Simulation summary

When trigonal Ga3PAsSb (P3m1) is calculated with LDA (remark: doubtful), the electronic DOS in a window of about ±0.2 eV centered on the Fermi energy is 0.026 states/eV per atom.
We ran GGA-PBEsol on cubic TiGeO4 (F-43m) (under 4.5 GPa pressure) and found that its average volume per atom is 22.1 Å³/atom.
When 211 MAX phase V2AlC (under 3 GPa pressure) is calculated with r²SCAN, the electronic DOS in a window of about ±0.2 eV centered on the Fermi energy is 0.521 states/eV per atom.
We ran GW (G₀W₀@PBE) on trigonal H2CdO2 (P3m1) and found that its calculated band gap Eg is 2.76 eV. When H2CdO2 (P-3m1) is measured, the band gap is 4.45 eV (nanostructure, 40 nm, optical absorption).
We ran GGA-PBE on hexagonal Nd7Ni5In6Ge3 (P-6) and found that its formation energy per atom is -0.61 eV/atom.
We ran GGA-PBEsol on monoclinic ordered W0.5Mo0.5O3 (P21) (remark: doubtful: this method may have relaxed the cell to another structure than the given one) and found that its direction-averaged hole mass mh (harmonic mean) is 1.676 m₀.
We ran AM05 on orthorhombic TiWAl6 (Cmmm) and found that its electronic DOS in a window of about ±0.2 eV centered on the Fermi energy is 0.249 states/eV per atom.
We ran SCAN on orthorhombic FeCoPtNi (Pmmm) (+4.5% shear deformation between [010] and [100]) and found that its magnetic moment per atom is 1.50 μ_B/atom. Experiment gives unstrained Fe0.25Co0.25Ni0.25Pt0.25 (alloy, Fm-3m) a saturation moment per atom of 1.456 μB (50 K, isothermal magnetization curve).